Computed values

A Sb_Si center in Nb4C3Si MAX phase (25% Sb) was studied in DFT (PBE), where its density of states within about 0.4 eV of the Fermi level equals 0.434 states/eV per atom.

A Pb_Ge center in rhombohedral Ni4GeSi3 [R3] (1 in 4) was studied in DFT (PBE), where its density of states within about 0.4 eV of the Fermi level equals 0.410 states/eV per atom.

A Sn_P center (4-fold site) in orthorhombic molybdenum diphosphide (MoP2) [Cmc21] (1 in 24) was studied in DFT-LDA, where its density of states within about 0.4 eV of the Fermi level equals 0.224 states/eV per atom.

Within WC, an In_Ag center in trigonal AgCuAl3 [P3m1] (1 in 6) is found to have a density of states within about 0.4 eV of the Fermi level of 0.317 states/eV per atom.

Within DFT (PBE), orthorhombic Hf4N3 [Fmmm] is found to have a density of states within about 0.4 eV of the Fermi level of 0.450 states/eV per atom.

Within PBE+D3(BJ), ZrSSe [P-6m2] is found to have a density of states within about 0.4 eV of the Fermi level of 0.294 states/eV per atom.

rhombohedral PtNiCuAl3 [R3m] was studied in vdW-DF2, where its density of states within about 0.4 eV of the Fermi level equals 0.490 states/eV per atom.

orthorhombic manganese monophosphide (MnP) [Pnma] was studied in r2SCAN meta-GGA, where its density of states within about 0.4 eV of the Fermi level equals 0.447 states/eV per atom, its spin polarisation near the Fermi level equals -45.67 % and its largest spin moment on one atom equals 1.614 μB. Experiment gives it an ordered moment of 1.3 μB (for Mn).

WMoN2 [P63/mmc] was studied in LAK, where its density of states within about 0.4 eV of the Fermi level equals 0.320 states/eV per atom.

Within r2SCAN+D3(BJ), a neutral La vacancy (site 2 of 2) in La3Al11 [C2/m] (28-atom cell) is found to have a density of states within about 0.4 eV of the Fermi level of 0.342 states/eV per atom.

A P_C center (next to 2 Mo and 4 W) in orthorhombic WMoC [P21212] (12.5% P) was studied in DFT (PBEsol) (remark: doubtful: the average over energy may be far from the value at the Fermi level itself, and can even change the other way), where its density of states within about 0.4 eV of the Fermi level equals 0.553 states/eV per atom.

rhombohedral CoNiSi4 [R-3m] was studied in SCAN, where its density of states within about 0.4 eV of the Fermi level equals 0.177 states/eV per atom.

Within DFT (PBE), a C_i^0 center in tetragonal ScNbSi4 [I4/mmm] (24-atom cell) is found to have a density of states within about 0.4 eV of the Fermi level of 0.454 states/eV per atom.

Within DFT-LDA, pyrite-type palladium diselenide is found to have a density of states within about 0.4 eV of the Fermi level of 0.548 states/eV per atom.

palladosilicide (dipalladium silicide) was studied in r2SCAN meta-GGA, where its density of states within about 0.4 eV of the Fermi level equals 0.203 states/eV per atom.

Pb substituting for In in LuAu2In [Fm-3m] (1 in 8) was studied in WC, where its density of states within about 0.4 eV of the Fermi level equals 0.363 states/eV per atom.

A Si_Al center (next to 1 Cu and 3 Pt) in trigonal PtCu2Al6 [P-3m1] (16.7% Si) was studied in DFT (PBEsol), where its density of states within about 0.4 eV of the Fermi level equals 0.286 states/eV per atom.

Within DFT (PBEsol), a B_C center in MAX-phase Ti2GaC (25% B) is found to have a density of states within about 0.4 eV of the Fermi level of 0.465 states/eV per atom.

Within rSCAN, a B_i^0 center in orthorhombic LiBC5 [Amm2] (28-atom cell) is found to have a density of states within about 0.4 eV of the Fermi level of 0.081 states/eV per atom.

Within DFT (PBE), trigonal VSi3C4 [P3m1] is found to have a density of states within about 0.4 eV of the Fermi level of 0.254 states/eV per atom, a spin polarisation near the Fermi level of 9.46 % and a largest spin moment on one atom of 0.369 μB.

SnPtS2Te2 [P3m1] was studied in PBE+D3(BJ), where its density of states within about 0.4 eV of the Fermi level equals 0.376 states/eV per atom.

A Zn_Al center in NaCl-type aluminium arsenide (12.5% Zn) was studied in r2SCAN meta-GGA (remark: doubtful: the k-mesh, or the interpolation on it, may be too coarse), where its density of states within about 0.4 eV of the Fermi level equals 0.371 states/eV per atom.

Within optB88-vdW, a V_Nb^0 center in a sheet of niobium(IV) sulfide (NbS2) (36-atom cell) is found to have a density of states within about 0.4 eV of the Fermi level of 0.623 states/eV per atom.

Within r2SCAN meta-GGA, PdAu4Cu3Sn4 [C2/m] is found to have a density of states within about 0.4 eV of the Fermi level of 0.329 states/eV per atom.